DFT results

We ran DFT-PBEsol on orthorhombic K₂PtS₂ in Immm (remark: without LO-TO splitting) and found that its highest-frequency Γ mode without LO–TO splitting is 351 cm-1.
We ran rVV10 on rhombohedral Bi₄Te₃ in R3̄m (remark: without LO-TO splitting) and found that its highest-frequency Γ mode without LO–TO splitting is 129 cm-1.
We ran DFT-PBEsol on tetragonal Cu₈Sc₂TiZr in I4/mmm (using the Sc₂ZrTiAg₈ cell parameters) (remark: without LO-TO splitting) and found that its highest-frequency Γ mode without LO–TO splitting is 186 cm-1.
When monoclinic FLuO₃Se in P2₁/m is calculated with DFT-r2SCAN (remark: without LO-TO splitting), the highest-frequency Γ mode without LO–TO splitting is 870 cm-1.
We ran DFT-r2SCAN on trigonal CdS₅SeZn₅ in P3m1 (remark: without LO-TO splitting) and found that its highest-frequency Γ mode without LO–TO splitting is 344 cm-1.
When tetragonal AuGe₃Sr in I4mm is calculated with DFT-PBEsol (remark: without LO-TO splitting), the highest-frequency Γ mode without LO–TO splitting is 212 cm-1.
We ran MACE-MPA-0 (machine-learned potential) on tetragonal Cu₂NiPt in P4/mmm (remark: without LO-TO splitting) and found that its highest-frequency Γ mode without LO–TO splitting is 225 cm-1.
When tetragonal As₂NiPdZn₂ in P4̄m2 (+1.5% strain along [100], no Poisson relaxation) is calculated with DFT-r2SCAN (remark: without LO-TO splitting), the highest-frequency Γ mode without LO–TO splitting is 226 cm-1.
When wurtzite CdSe in P6₃mc (+1.5% uniaxial strain parallel to [112̄0]) is calculated with DFT-r2SCAN (remark: without LO-TO splitting), the highest-frequency Γ mode without LO–TO splitting is 183 cm-1.
When trigonal HfN₂Ti in P3̄m1 is calculated with DFT-PBEsol (remark: without LO-TO splitting), the highest-frequency Γ mode without LO–TO splitting is 686 cm-1.
We ran DFT-PBEsol on Y2InCu3O6 in C2/m (at 4 GPa) (remark: without LO-TO splitting) and found that its highest-frequency Γ mode without LO–TO splitting is 689 cm-1.
When NaGeO6I in P312 is calculated with WC (remark: without LO-TO splitting), the highest-frequency Γ mode without LO–TO splitting is 663 cm-1.
When monoclinic BiNbO₄ in C2/c is calculated with DFT-r2SCAN (remark: without LO-TO splitting), the highest-frequency Γ mode without LO–TO splitting is 759 cm-1. Experimentally, BiNbO4 (Pnna) has a highest zone-centre phonon of 894 cm⁻¹ (powder, Raman scattering at room temperature).
When monoclinic Cu₂GeMgSeTe₃ in Cm is calculated with PET-OMat-S (machine-learned potential) (remark: without LO-TO splitting), the highest-frequency Γ mode without LO–TO splitting is 264 cm-1.
When rhombohedral SSb₂Zn in R3m is calculated with PBEsol+D3 (remark: without LO-TO splitting), the highest-frequency Γ mode without LO–TO splitting is 304 cm-1.
When hexagonal Hf₂NS in P6₃/mmc is calculated with SevenNet-0 (machine-learned potential) (remark: without LO-TO splitting), the highest-frequency Γ mode without LO–TO splitting is 374 cm-1.